How well do first-principles methods describe hexagonal CsMgPO4·6H2O?

### Volume
| source | value | notes |
|---|---|---|
| lab | 9.78 Å³/atom | 293 K, diffraction |
| lab | 9.87 Å³/atom | 293 K, diffraction |
| r²SCAN+rVV10 | 9.63 Å³/atom | calculated |